Q: What does DFT (LDA) give for HfWCN [P31m]?
A: The cell volume per atom is 10.8 Å3/atom.

Task: estimate the rev-vdW-DF2 result for PtTe [R-3m, no. 166].
Answer: cell volume per atom 23.2 Å3/atom
When PtTe (R-3m) is measured, the volume is 22.65 Å³/atom (diffraction).

Q: What does DFT (r2SCAN) give for Zn₂Ge₂AsP₃ [C2, no. 5]?
A: The cell volume per atom is 20.5 Å3/atom.

Q: What does DFT (PBEsol) give for HfPdAl [F-43m, no. 216]?
A: The cell volume per atom is 19.3 Å3/atom.